BLYP gives CaNiCu4 (space group P-6m2) a formation enthalpy of -0.24 eV/atom.
optB88-vdW gives Nb2MoZn (space group P4/mmm) (remark: without LO-TO splitting) a highest phonon wavenumber at q = 0 (without LO–TO splitting) of 244 cm⁻¹.
TM predicts that PtRh2 (space group Cmcm) has an electronic density of states near the Fermi level (within about 0.2 eV) of 1.891 states/eV per atom.
HSE06 gives IrPb (space group Cmcm) an atomic volume of 20.7 A^3/atom. In experiments on IrPb (P63/mmc), the volume is 19.21 Å³/atom (diffraction).
r²SCAN+D3(BJ) gives As3SbSe2Te4 (space group R3m) an atomic volume of 27.1 A^3/atom.
r²SCAN+rVV10 gives Cu2CrBr6 (space group R-3) an atomic volume of 23.9 A^3/atom.
r2SCAN gives Y2AuCu3 (space group P4mm) an atomic volume of 18.4 A^3/atom.
PBE0 gives chalcopyrite CdGeP2 (space group I-42d) (-0.5% biaxial strain in the (001) plane) a calculated band gap of 2.39 eV. When unstrained CdGeP2 (I-42d) is measured, the band gap is 1.8 eV (0 K).